DFT results

- InGaPSb in P3m1, Ge substituting for In, 1 in 9: GGA-PBEsol unit cell dimension a 4.208 Å, unit-cell edge length c 6.996 Å, avg. dopant–NN distance (4 neighbors) 2.548 Å, ΔV_atom/V_atom -0.595 %
- magnesium metastannate (MgSnO3) in R3m, Al replacing Sn, (0001) biaxial strain ε∥ = +2% (ordered-cell indexing), 1 of 7 sublattice sites: rev-vdW-DF2 unit cell dimension a 3.333 Å, unit-cell edge length c 21.60 Å, avg. dopant–NN distance (6 neighbors) 2.044 Å, ΔV_atom/V_atom -2.203 %
- CuAu-ordered Ga0.5In0.5Sb, Sn replacing Ga, 25% Sn doping: GGA-PBEsol unit cell dimension a 4.532 Å, unit-cell edge length c 6.397 Å, avg. dopant–NN distance (4 neighbors) 2.858 Å, ΔV_atom/V_atom 4.114 %
- ordered ZnSn0.5Si0.5O3 in R3, Cu replacing Zn (6-fold site), on 1 of 8 sublattice sites: GGA-PBE unit cell dimension a 5.134 Å, unit-cell edge length c 13.94 Å, avg. dopant–NN distance (6 neighbors) 2.155 Å, ΔV_atom/V_atom -0.117 %
- Mg3ZnO4 in Pm-3m, Al substituting for Zn, 1 in 8: GGA-PBEsol unit cell dimension a 4.234 Å, avg. dopant–NN distance (6 neighbors) 1.951 Å, ΔV_atom/V_atom 0.471 %
- BaSrIn2O5 in Cc, La substituting for Ba, 1 in 4: GGA-PBE unit cell dimension a 17.36 Å, unit-cell parameter b 6.168 Å, unit-cell edge length c 5.971 Å, avg. dopant–NN distance (8 neighbors) 2.671 Å, ΔV_atom/V_atom -0.301 %
- Hf2MoPb2Zr in Immm: GGA-PBEsol unit cell dimension a 3.727 Å, unit-cell parameter b 4.619 Å, unit-cell edge length c 15.12 Å, volumetric mass density 12.23 g/cm³, nearest-neighbor distance averaged over all atoms 2.933 Å, minimum interatomic distance 2.897 Å
- AsB2N in P-4m2, S replacing As, on 1 of 8 sublattice sites: GGA-PBE unit cell dimension a 2.998 Å, unit-cell edge length c 4.255 Å, avg. dopant–NN distance (4 neighbors) 1.936 Å, ΔV_atom/V_atom -1.149 %
- As2Co2La in I4/mmm: GGA-PBE unit cell dimension a 4.070 Å, unit-cell edge length c 10.57 Å, volumetric mass density 7.714 g/cm³, nearest-neighbor distance averaged over all atoms 2.525 Å, minimum interatomic distance 2.349 Å; vs measured: a = 4.054 Å (295 K, powder X-ray diffraction)
- PdBr2 in C2/c: PBE+D3(BJ) unit cell dimension a 12.68 Å, unit-cell parameter b 3.941 Å, unit-cell edge length c 6.563 Å, interaxial angle β in the conventional cell 101.5 degrees; vs measured: b = 3.96 Å (X-ray diffraction, on the paper's own axes)
- Ge2MgO5 in Cmcm: GGA-PBE unit cell dimension a 3.662 Å, unit-cell parameter b 9.814 Å, unit-cell edge length c 9.834 Å, volumetric mass density 4.691 g/cm³, nearest-neighbor distance averaged over all atoms 1.886 Å, mean Mg–neighbor distance (6 nearest neighbors) 2.087 Å
- MoCoNiCu in I-4m2: GGA-PBE unit cell dimension a 3.591 Å, unit-cell edge length c 7.516 Å, volumetric mass density 9.496 g/cm³, nearest-neighbor distance averaged over all atoms 2.539 Å, minimum interatomic distance 2.539 Å
- β-mercuric sulfide, Li replacing Hg, on 1 of 16 sublattice sites: r²SCAN unit cell dimension a 5.896 Å, avg. dopant–NN distance (4 neighbors) 2.423 Å, ΔV_atom/V_atom -2.041 %
- Al3CuNiPt in R3m, Pb replacing Pt, 25% Pb doping: r²SCAN unit cell dimension a 4.093 Å, unit-cell edge length c 20.31 Å, avg. dopant–NN distance (8 neighbors) 2.748 Å, ΔV_atom/V_atom 3.751 %
- ordered W0.5Mo0.5Te2 in P-3m1, Nb replacing W, on 1 of 6 sublattice sites: rev-vdW-DF2 unit cell dimension a 3.549 Å, unit-cell edge length c 28.05 Å, avg. dopant–NN distance (6 neighbors) 2.775 Å, ΔV_atom/V_atom 0.307 %
- RbKTiCl6 in F-43m: GGA-PBEsol unit cell dimension a 9.782 Å
- Si5C4Ge in Imm2: r²SCAN unit cell dimension a 3.156 Å, unit-cell parameter b 16.43 Å, unit-cell edge length c 4.596 Å
- ordered Sr0.5Ba0.5TiO3 in P4/mmm: GGA-PBEsol unit cell dimension a 3.931 Å, unit-cell edge length c 7.858 Å, volumetric mass density 5.697 g/cm³, nearest-neighbor distance averaged over all atoms 2.117 Å, mean Sr–neighbor distance (12 nearest neighbors) 2.751 Å
- B2MgO6Ti in R-3: GGA-PBEsol unit cell dimension a 4.657 Å, unit-cell edge length c 14.52 Å
- Sn2GeGa5 in P3m1, As substituting for Ga (next to 7 Ga), 5% As: GGA-PBEsol unit cell dimension a 4.140 Å, unit-cell edge length c 13.01 Å, avg. dopant–NN distance (7 neighbors) 2.765 Å, ΔV_atom/V_atom 0.788 %
- ordered AlP0.5As0.5 in Pm: r²SCAN unit cell dimension a 6.825 Å, unit-cell parameter b 3.941 Å, unit-cell edge length c 9.649 Å, volumetric mass density 3.068 g/cm³, nearest-neighbor distance averaged over all atoms 2.392 Å, interaxial angle β in the conventional cell 90.02 degrees
- NNbTa in Cm, C replacing N (site 2 of 2), 11.1% C doping: GGA-PBEsol unit cell dimension a 5.278 Å, unit-cell parameter b 9.144 Å, unit-cell edge length c 4.924 Å, avg. dopant–NN distance (6 neighbors) 2.150 Å, ΔV_atom/V_atom 0.447 %
- AlN3Y2 in R3: GGA-PBEsol unit cell dimension a 6.329 Å, unit-cell edge length c 15.41 Å
- tetragonal bismuthyl iodide, Sn replacing Bi, on 1 of 8 sublattice sites: PBE+D3(BJ) unit cell dimension a 3.984 Å, ΔV_atom/V_atom -0.729 %